Computed values

1. C<sub>18</sub>H<sub>10</sub>F<sub>3</sub>NO<sub>6</sub>S<sub>4</sub> [#2], external pressure of 1 GPa: rVV10 lattice constant a 7.784 Å, lattice constant b 7.798 Å, lattice constant c 16.28 Å, density 1.911 g/cm³, mean distance to the nearest neighbour 1.280 Å, shortest distance from O to its first shell of neighbours 1.223 Å; vs measured: C18H10F3NO6S4 (P-1): a = 7.893, b = 8.096, c = 16.569 Å (single crystal, 300 K, single-crystal X-ray diffraction, on the paper's own axes)
2. In3Al4P4As3 [R3m], at 4.5 GPa: HSE06 lattice constant a 3.975 Å, lattice constant c 68.74 Å, density 4.242 g/cm³, mean distance to the nearest neighbour 2.413 Å, shortest distance from P to its first shell of neighbours 2.338 Å, longest distance from P to its first shell of neighbours 2.508 Å
3. NdBi2O4Cl [P4/mmm]: PBEsol lattice constant a 3.899 Å, lattice constant c 8.838 Å, density 8.176 g/cm³, mean distance to the nearest neighbour 2.400 Å; vs measured: a = 3.908, c = 8.988 Å (diffraction)
4. Co<sub>4</sub>Au<sub>5</sub> [#139], spin-restricted: PBEsol lattice constant a 8.572 Å, lattice constant c 3.436 Å, density 16.05 g/cm³, mean distance to the nearest neighbour 2.542 Å
5. Hf<sub>2</sub>TaSe<sub>6</sub> [#148], +0.8% (0001) biaxial strain: r2SCAN+D3(BJ) lattice constant a 6.368 Å, lattice constant c 18.57 Å, density 7.726 g/cm³, mean distance to the nearest neighbour 2.622 Å, shortest distance from Se to its first shell of neighbours 2.611 Å, longest distance from Se to its first shell of neighbours 2.661 Å
6. Cu<sub>2</sub>CrSe<sub>4</sub> [#111]: rev-vdW-DF2 lattice constant a 5.390 Å, lattice constant c 5.385 Å, density 5.252 g/cm³, mean distance to the nearest neighbour 2.309 Å
7. hexagonal lithium iodate, +2% uniaxial strain parallel to [0001]: PBEsol lattice constant a 5.395 Å, lattice constant c 5.164 Å, density 4.641 g/cm³, mean distance to the nearest neighbour 1.881 Å, shortest distance from I to its first shell of neighbours 1.832 Å, longest distance from I to its first shell of neighbours 1.832 Å; vs measured: unstrained LiIO3 (α, P63): a = 5.482, c = 5.171 Å (298 K); unstrained LiIO3 (α, hexagonal, P63): density = 4.5 g/cm³ (293 K)
8. Pd2F5 [C2/c]: PBEsol lattice constant a 12.92 Å, lattice constant b 4.990 Å, lattice constant c 5.912 Å, density 5.500 g/cm³, mean distance to the nearest neighbour 2.030 Å, β of the conventional cell 102.7 °
9. NaBaVF<sub>6</sub> [#149], -1% (0001) biaxial strain: HSE06 lattice constant a 5.582 Å, lattice constant c 5.484 Å, density 3.650 g/cm³, mean distance to the nearest neighbour 2.057 Å, shortest distance from F to its first shell of neighbours 1.948 Å, longest distance from F to its first shell of neighbours 1.948 Å
10. Rh<sub>5</sub>Al<sub>3</sub> [#65]: r²SCAN lattice constant a 6.378 Å, lattice constant b 8.293 Å, lattice constant c 4.093 Å, density 9.135 g/cm³, mean distance to the nearest neighbour 2.563 Å, shortest distance from Al to its first shell of neighbours 2.500 Å
11. Pt<sub>3</sub>Ni<sub>5</sub>Ge<sub>3</sub>Si<sub>5</sub> [#8], external pressure of 6 GPa: r²SCAN lattice constant a 10.61 Å, lattice constant b 6.872 Å, lattice constant c 7.842 Å, density 9.703 g/cm³, mean distance to the nearest neighbour 2.318 Å, shortest distance from Pt to its first shell of neighbours 2.374 Å
12. La2Au2CuPt3 [Cm]: r²SCAN lattice constant a 10.83 Å, lattice constant b 4.349 Å, lattice constant c 6.960 Å, density 13.37 g/cm³, mean distance to the nearest neighbour 2.711 Å, β of the conventional cell 90.64 °